Computed values

Compound	Space group	Case	Functional	Remark	Result	observed
BiMnS3	C2/m, No. 12	+2.25% biaxial strain in (010), no Poisson relaxation	rev-vdW-DF2	-	calculated band gap 0.48 eV	-
Pb2SiGe3	P3m1, No. 156	-	DFT-PBE	-	density of states within about 0.4 eV of the Fermi level 0.323 states/eV per atom	-
RuAl3	P-6m2, No. 187	-	DFT-PBE	-	density of states within about 0.2 eV of the Fermi level 0.593 states/eV per atom; mean Fermi velocity 5.350 10⁵ m/s	-
AsTe	Fm-3m, No. 225	-	PBE+D3	without LO-TO splitting	highest zone-center phonon 141 cm⁻¹	-
Li2HgI4	I-4, No. 82	-	DFT-PBEsol	-	volume 35.3 Å³ per atom	-
Cu2MgHfS4	P-3m1	-	DFT-r2SCAN	-	calculated band gap 0.00 eV	-
BaNi2PAs	P4mm, No. 99	uniaxial strain ε = +0.8% along [110]	DFT-PBE	-	magnetic moment 0.09 μB per atom	-
Ge4SSe2Te	Pm, No. 6	uniaxial strain ε = -1% along [010]	DFT (LDA)	doubtful	electron effective mass 0.24 electron masses	-
TaRuSi	Ima2	-	DFT-r2SCAN	-	lattice constant a 7.262 Å; lattice constant b 11.15 Å; lattice constant c 6.473 Å; density 11.79 g/cm³; mean distance to the nearest neighbour 2.510 Å; shortest distance from Ta to its first shell of neighbours 2.565 Å	a = 7.132, b = 11.292, c = 6.547 Å (orthorhombic TiFeSi type, 300 K, powder XRD, on the paper's own axes)
YScAlInN4	Cm	-1.2% uniaxial strain along [001]	DFT-r2SCAN	-	volume 12.0 Å³ per atom	-
SnSiGe2	Cm, No. 8	-	HSEsol	-	calculated smallest direct gap 0.693 eV	-
SrCaHf2O6	P4/mmm, No. 123	lattice parameters set to SrPbHf2O6 values	DFT-PBE	without LO-TO splitting	highest zone-center phonon 776 cm⁻¹	-
Sn2CdZnO4	P4/mmm	-	PW91	-	density of states within about 0.2 eV of the Fermi level 0.170 states/eV per atom	-
Sc2Se3	R-3m, No. 166	-	PBE+D3(BJ)	-	density 4.663 g/cm³; mean distance to the nearest neighbour 2.641 Å; lattice constant a 3.821 Å; lattice constant c 27.62 Å; mean distance from the Sc site to its 6 nearest neighbours 2.709 Å	Sc2Se3 (Sc2S3 type, orthorhombic, Fddd): density = 4.55 g/cm³ (298 K)
GeO2	I-4m2, No. 119	-	HSEsol	-	calculated smallest direct gap 5.498 eV	GeO2 (rutile, P42/mnm): band gap = 4.68 eV (10 K, optical absorption)
InAl3O6	Cm, No. 8	-	DFT-PBE	doubtful: it includes the strain energy of another functional's geometry	formation energy -2.53 eV per atom	-